Simulation summary

SrCaTa2O6 (#121), +1.5% equibiaxial strain in (110) by MACE-MPA-0 (machine-learned potential) -> V/N 13.3 Å^3/atom
NaMoO2 (#166), +2.4% equibiaxial strain in (0001) by DFT (PBE) -> V/N 10.9 Å^3/atom
ordered Sn0.25Si0.75O2 (#71) by DFT (PBE) -> V/N 9.2 Å^3/atom
YNb (#187) by DFT (PBEsol) -> V/N 22.5 Å^3/atom
SnGeSi (#25), [001] axis strained uniaxially by +1.5% by DFT (PBEsol) -> V/N 25.5 Å^3/atom
AgCuAl2 (#10), -2.4% equibiaxial strain in (001) by PET-OMAD-S (machine-learned potential) -> V/N 14.4 Å^3/atom
Ru2N (R-3m) by rSCAN -> V/N 11.0 Å^3/atom
SnGe3SSe3 (#6), P = 1 GPa by DFT-LDA -> V/N 22.0 Å^3/atom
Nb3WNi4Si4 (#6) by DFT-LDA -> V/N 12.8 Å^3/atom
wurtzite indium phosphide by PET-OMat-S+D3(BJ) (machine-learned potential) -> V/N 25.6 Å^3/atom [experiment: InP (F-43m): volume = 25.27 Å³/atom (diffraction)]
SrCd2As2 (P-3m1) by MACE-MPA-0 (machine-learned potential) -> V/N 26.5 Å^3/atom
TaNi3 (#225) by PET-OMat-S (machine-learned potential) -> V/N 12.5 Å^3/atom [experiment: TaNi3 (Pmmn): volume = 12.34 Å³/atom (diffraction)]
M'-type yttrium tantalate by DFT (PBE) -> V/N 12.6 Å^3/atom [experiment: volume = 12.25 Å³/atom (diffraction)]
WPF (#187) by PBE+D3(BJ) -> V/N 14.7 Å^3/atom
PtAu (Pm-3m) by DFT-LDA -> V/N 15.6 Å^3/atom
rock-salt TiN (Fm-3m) by SCAN -> V/N 9.5 Å^3/atom [experiment: volume = 9.49 Å³/atom (diffraction)]